Task: estimate the MACE-MPA-0+D3(BJ) (machine-learned potential) result for hexagonal CdTe (-0.8% biaxial strain in the (10-10) plane).
Answer: volume 35 Å3/atom
When unstrained CdTe (F-43m) is measured, the volume is 34.01 Å³/atom (diffraction).

Task: estimate the hybrid DFT (HSE06) result for PbBPO$_5$ in P3$_1$21.
Answer: volume 12 Å3/atom
Experiment gives PbBPO5 (P3121) a volume of 11.55 Å³/atom (diffraction).

Task: estimate the hybrid DFT (HSE06) result for Al$_3$RuHf$_2$ in P6$_3$/mmc (+3.6% uniaxial strain along [11-20]).
Answer: volume 17 Å3/atom

Q: What does BEEF-vdW give for thortveitite-type Sc2Ge2O7 in C2/m (at 12 GPa)?
A: The volume is 12 Å3/atom.

Task: estimate the WC result for Ge$_3$NbO$_8$ in Cmmm.
Answer: volume 10 Å3/atom

Task: estimate the DFT (r2SCAN) result for Al$_3$Ga$_5$P$_8$ in Amm2 (-1% uniaxial strain along [001]).
Answer: volume 20 Å3/atom

Q: What does DFT (r2SCAN) give for Nb3Al2 in P4/mbm (at 10 GPa)?
A: The volume is 16 Å3/atom.

Task: estimate the vdW-DF-C09 result for CaS$_2$ in Pa$\bar{3}$.
Answer: volume 24 Å3/atom